[rev-vdW-DF2] Heusler AlPd₂Sc: volume per atom = 16.1 A^3/atom
[SCAN] AlBNAs (R3m): volume per atom = 12.3 A^3/atom
[r²SCAN] MoWN (R3m): volume per atom = 12.0 A^3/atom
[SevenNet-0 (machine-learned potential)] zinc-blende BN, -1% biaxial strain in the (111) plane: volume per atom = 5.8 A^3/atom [experiment: unstrained BN (F-43m): volume = 5.91 Å³/atom (diffraction)]
[LAK] B3 BeTe, at 6 GPa: volume per atom = 21.4 A^3/atom
[revTPSS] AlBAs2 (P-4m2): volume per atom = 18.1 A^3/atom
[PBE] fluorite-type LaH₂ (Fm3̄m): volume per atom = 15.1 A^3/atom [experiment: volume = 15.17 Å³/atom (diffraction)]
[optB88-vdW] C (Fd3̄m): volume per atom = 5.7 A^3/atom [experiment: volume = 5.67 Å³/atom (293 K, diffraction)]